Calculated properties

Compound; Symmetry; Method; V/N [Å³ per atom]; experimental value
monoclinic Co₅Ni₄CuAg₂; Cm, monoclinic; EAM (force field); 12.3; -
Cu4In4TeSe3S4; P1; r2SCAN; 23.5; -
tetragonal Cu₈Sn; I4/mmm, tetragonal; r2SCAN; 12.6; -
monoclinic YAgSnPbS₄; P2/m, monoclinic; PBEsol; 22.6; -
Cu2Al5; I4/mmm; PBEsol; 14.6; -
tetragonal MgBeSi₂As₄; I4̄, tetragonal; PET-OMAD-S (machine-learned potential); 21.1; -
rhombohedral HfTaCN; R3̄m, rhombohedral; PET-MAD-S 1.6 (machine-learned potential); 11.4; -
rhombohedral Zr₂V₃Ir; R3̄m, rhombohedral; PBEsol; 16.1; -
cubic V₃Te; Pm3̄n, cubic; PET-OMat-S (machine-learned potential); 14.8; -
L12 VNi₃; Pm3̄m, cubic; PBEsol; 10.9; VNi3 (I4/mmm): volume = 11.14 Å³/atom (diffraction)
monoclinic Ir₄CuAuZn₆; C2/m, monoclinic; r²SCAN+D3(BJ); 13.5; -
monoclinic SrAgSbSe₃; P2₁/m, monoclinic; PET-OMat-S+D3(BJ) (machine-learned potential); 25.5; -